First-principles data

the study of adsorption in HSE06+D4 (starting from r²SCAN's structures) gives the (130) Ca2Ni7P4 surface (Pmn21, orthorhombic) a HSE06-D4 adsorption energy of COOH of -2.24 eV, a HSE06+D4 adsorption energy difference (COOH minus HCOO) of 0.46 eV and a HSE06-D4 adsorption energy of HCOO of -2.70 eV.
DFT-HSE06 predicts that LiGe2N3 (Cmc21, orthorhombic) has a theoretical smallest valence-to-conduction band separation at the same k-point of 4.43 eV, a theoretical Eg^SOC of 4.43 eV, a crystal density of 4.87 g/cm3 and a formation energy ΔEcp relative to the most competing phases of -114 meV per atom. In the lab, LiGe2N3 (Cmc21) shows a band gap of 4.16 eV.
DFT-r2SCAN predicts that Hf7Pd16AgSn8 (Fm-3m) has a mean atomic volume of 17.6 Å³/atom.
r²SCAN+rVV10 predicts that LaIn4 (Cmmm, orthorhombic) has a shear elastic modulus of 23 GPa and an E-modulus of 60 GPa.
r²SCAN+rVV10 predicts that Sr4Nb3O10 (I4/mmm, tetragonal) has a shear elastic modulus of 79 GPa and an E-modulus of 206 GPa.
DFT-r2SCAN gives the (112) Y2In surface (Pnma, orthorhombic) a vacuum work function of 3.24 eV.
r²SCAN+rVV10 gives LaGaSe2 (Pm) an enthalpy of formation of -1.61 eV atom⁻¹.
DFT-r2SCAN gives Y2Si3O9 (P63/mcm, hexagonal) an optical dielectric constant of 2.86, a min. optical phonon freq. (Γ point) of 50 1/cm and a highest phonon frequency at Γ with the non-analytical term correction of 1145 1/cm.
RPBE predicts that the (100) Mg3Ni2Ga surface (Fd-3m, cubic) (slab: large) has a DFT (RPBE) adsorption energy for Cl* of -2.038 eV.
DFT-r2SCAN gives ScBC (P63/mmc, hexagonal) a surface energy γ of the lowest-energy face in its most stable termination of 1.79 J/m² and a work function of the most stable termination of the lowest-energy surface of 5.38 eV.
r²SCAN+rVV10 predicts that the (110) surface of K2SnSe3 (P-1) has a specific surface energy of 0.22 J/m².
r²SCAN+rVV10 predicts that SrMg2Cl6 (P-31m, trigonal) has a mean atomic volume of 24.9 Å³/atom.
r²SCAN+rVV10 predicts that the (100) Sc5Sb2Te2 surface (Cmce, orthorhombic) has a specific surface energy of 0.78 J/m².
DFT-HSE06 predicts that Rb2SrZn2O4 (C2/m, monoclinic) has a theoretical smallest valence-to-conduction band separation at the same k-point of 3.52 eV and a theoretical Eg^SOC of 3.44 eV.
DFT-r2SCAN gives the (01-12) Sr3Sc4O9 surface (R3, rhombohedral) (remark: with the H2O split) an energy of adsorption of H2O at a metal or metalloid ion site of -1.96 eV and an E_ads(CO) − E_ads(H2O) on a metal or metalloid ion of 1.58 eV.
PET-MAD, on structures that it relaxed and DFT didn't predicts that the (001) Zr2Nb2C3 surface (C2/m, monoclinic) (remark: on (001), next to Nb) has an activation energy for H2O* dissociation (ML potential energies and geometries) of 0.27 eV and a transition-state energy ETS for dissociative adsorption of H2O (ML force field for both relaxation and energies) of -0.78 eV.
DFT-r2SCAN predicts that Pd9ZnSb2 (P4/mmm) has an enthalpy of formation of -0.39 eV atom⁻¹.
DFT-PBEsol gives ScZr2Bi (Cmcm, orthorhombic) a magnetization M of 0.00 μB/atom.
DFT-r2SCAN gives Ca2RuO4 (Pbca, orthorhombic) a magnetization M of 0.00 μB/atom.
r²SCAN+rVV10 predicts that CoB12S11O54 (P1, triclinic) has a bulk modulus B of 41 GPa.
HSE06, as a correction to r²SCAN+rVV10 predicts that the (100) Ge3Se2S surface (Pnma, orthorhombic) has an ionization potential from the HSE06 hybrid functional of 5.08 eV and a HSE06 electron affinity of the most stable surface of 3.55 eV.
r²SCAN+U predicts that SmVO3 (Pnma) has a shear elastic modulus of 86 GPa and an E-modulus of 226 GPa.
DFT-r2SCAN gives Fe7Co4Ga (C2/m, monoclinic) a mean atomic volume of 11.6 Å³/atom.
DFT-HSE06 gives Sr3Ga3N5 (C2/c) a theoretical smallest valence-to-conduction band separation at the same k-point of 2.45 eV.